Computed values

Task: estimate the DFT-PBEsol result for the Sn2InLa6 (10-10) surface [P-62m] (film 15.0 angstroms in thickness).
Answer: work function 2.89 eV

Q: What does DFT-HSE06 give for NiBaSe2O8 [R-3]?
A: The computed widest gap in the density of states around E_F is 5.302 eV, the computed HOMO-LUMO energy gap ΔE_HL is 5.302 eV and the largest local spin magnetic moment μ_spin is 1.781 μB.

Task: estimate the SCAN result for the BiLaO3 (10-11) surface [R-3] (film 10.2 angstroms in thickness).
Answer: EA 2.92 eV

Task: estimate the DFT-r2SCAN result for ZrTi3Fe2As3 [Amm2].
Answer: N(E) within ~0.4 eV of E_F 0.621 states/eV per atom, spin polarization near E_F -28.10 %, G_H 78.73 GPa, E_VRH 199.6 GPa, largest local spin magnetic moment μ_spin 2.319 μB and energy relative to the composition-weighted average of Ti4Fe2As3 and Zr4Fe2As3 in their Amm2 forms -3.530 meV per atom

Q: What does r2SCAN+SOC give for the neutral tungsten vacancy (V_W) (next to 2 Ti and 12 W) in W5Ti3 [C2/m] (24-atom simulation cell, Ti-rich chemical potentials) (remark: doubtful: it includes the strain energy of another functional's geometry)?
A: The formation enthalpy is 4.40 eV.

Task: estimate the DFT-r2SCAN result for lithium substituting for zinc (Li_Zn) (next to 1 Ge and 4 Zn) in Zn5Sr2Ge3 [Cmm2] (on 1 of 15 sublattice sites).
Answer: substitution energy 0.36 eV

Q: What does r2SCAN0 give for neutral tungsten on the manganese site (W_Mn) in double perovskite WMnCa2O6 (40 atoms per supercell) (remark: not the ground state)?
A: The computed widest gap in the density of states around E_F is 0.990 eV, the computed HOMO-LUMO energy gap ΔE_HL is 0.000 eV, the net spin magnetic moment per cell is 17 μB and the largest local spin magnetic moment μ_spin is 4.402 μB.

Task: estimate the DFT-HSE06 result for neutral calcium on the barium site (Ca_Ba) in PdCa3Ba [Pm-3m] (35 atoms per supercell).
Answer: N(E) within ~0.4 eV of E_F 0.708 states/eV per atom

Q: What does DFT-HSE06 give for the (111) surface of Y2Ni6B [Fm-3m] (13.4 Å film)?
A: The work function is 3.76 eV.

Q: What does TM give for the Pd6Y2Sb3 (10-10) surface [P-62m] (film 6.6 angstroms in thickness)?
A: The N(E) within ~0.2 eV of E_F is 0.763 states/eV per atom.

Task: estimate the DFT (LDA) result for a 2D sheet of WSTe [Pmma] (layer count 3).
Answer: ionization potential (IP) 5.02 eV

Q: What does DFT-r2SCAN give for silicon substituting for arsenic (Si_As) in Pd2La2PAsO2 [P4mm] (on 1 of 4 sublattice sites)?
A: The N(E) within ~0.4 eV of E_F is 0.357 states/eV per atom.

Task: estimate the DFT-r2SCAN result for bromine substituting for tellurium (Br_Te) (site 1 of 2) in Pb5SSe2Te2 [Fmm2] (on 1 of 6 sublattice sites).
Answer: a-axis length 6.287 Å, cell parameter along the b axis 6.316 Å, unit cell dimension c 31.63 Å, avg. dopant–NN distance (6 neighbors) 3.239 Å and per-atom volume change ΔV/V_0 -0.651 %

Task: estimate the DFT-PBEsol result for the Pd3Se (100) surface [I-4] (film 12.6 angstroms in thickness) (remark: doubtful: the cells may differ in a second way, such as a distortion that only some of them made, so their differences needn't come from the stated change).
Answer: work function 5.02 eV

Task: estimate the DFT-r2SCAN result for neutral sulfur on the carbon site (S_C) in Sc8CN3S3 [R-3m] (pure-element reservoirs, 60-atom supercell).
Answer: formation enthalpy -1.51 eV

Task: estimate the r2SCAN+SOC result for the neutral strontium vacancy (V_Sr) in AlIr2HfSr [I-4m2] (25 atoms per supercell).
Answer: N(E) within ~0.4 eV of E_F 0.478 states/eV per atom

Task: estimate the rev-vdW-DF2 result for the AgHfGe2 (100) surface [P4/nmm] (film 5.8 angstroms in thickness) (remark: doubtful: it includes the strain energy of another functional's geometry).
Answer: surface energy per unit area 1.66 J m-2

Task: estimate the PET-OMat-S+D3(BJ) (machine-learned potential) result for the Al4P3As (11-20) surface [P3m1] (film 5.8 angstroms in thickness).
Answer: surface energy per unit area 1.04 J m-2

Task: estimate the PET-OMAD-S (machine-learned potential) result for W2Te5Se [P1] (remark: doubtful: it includes the strain energy of another functional's geometry).
Answer: E_f -0.01 eV atom⁻¹

Task: estimate the BEEF-vdW result for Sn substituting for P in HgAsP [P3m1] (1 in 9).
Answer: computed HOMO-LUMO energy gap ΔE_HL 0.000 eV

Q: What does DFT (LDA) give for a (11-20)-oriented surface of chromium mononitride (CrN) [P63/mmc] (film 5.3 angstroms in thickness) (remark: doubtful: it includes the strain energy of another functional's geometry)?
A: The surface energy per unit area is 3.22 J m-2.

Task: estimate the AM05 result for Co2RuLa [R3m] (remark: doubtful: it includes the strain energy of another functional's geometry).
Answer: E_f 0.12 eV atom⁻¹

Task: estimate the rVV10 result for neutral tellurium on the mercury site (Te_Hg) (4-fold site) in Hg2TeBr3 [P21/c] (pure-element reservoirs, 24-atom supercell).
Answer: formation enthalpy 1.06 eV

Q: What does PET-OMat-S (machine-learned potential) give for gold substituting for platinum (Au_Pt) in Pt2Ir3La [P6/mmm] (on 1 of 12 sublattice sites)?
A: The substitution energy is 0.55 eV.

Q: What does SevenNet-l3i5 (machine-learned potential) give for GaZnPdRh [P4mm]?
A: The incompressibility is 156 GPa.

Task: estimate the DFT-HSE06 result for a neutral Bi vacancy in PtPdAuBi [F-43m] (32-atom cell) (remark: doubtful).
Answer: N(E) within ~0.4 eV of E_F 0.334 states/eV per atom

Q: What does MACE-MPA-0 (machine-learned potential) give for silicon substituting for aluminum (Si_Al) (next to 6 Al, 6 Ni and 2 Pt) in Al3Ni2Pt [Pmmm] (on 1 of 12 sublattice sites)?
A: The substitution energy is 0.71 eV.

Q: What does MS-B86bl give for a neutral Rh-on-Pt antisite in Mg5Rh2Pt [Pbam] (32-atom cell, from the pure elements) (remark: doubtful: it includes the strain energy of another functional's geometry)?
A: The formation enthalpy is 0.73 eV.

Task: estimate the DFT-PBEsol result for a (11-20) film of BaYZn2Ge2 (about 8 Å thick (on the ordered crystal's own axes), with Cd for the outermost Zn).
Answer: work function 3.58 eV

Task: estimate the HSEsol result for Cu substituting for Li in ferroelectric LiNbO3 [R3c] (12.5% Cu).
Answer: computed widest gap in the density of states around E_F 2.945 eV and computed HOMO-LUMO energy gap ΔE_HL 2.945 eV
Measurements on undoped LiNbO3 (R3c) find a band gap of 4.0 eV (approximate).

Task: estimate the DFT-HSE06 result for the (010) surface of BaPt2GeBi [P21/m] (4.7 Å film).
Answer: N(E) within ~0.2 eV of E_F 0.471 states/eV per atom

Task: estimate the AM05 result for L12 Pt3Cr [Pm-3m].
Answer: total magnetic moment per atom 0.67 μB per atom
Experiment gives Pt3Cr (Pm-3m) a saturation moment per atom of 0.63 μB (spontaneous magnetization).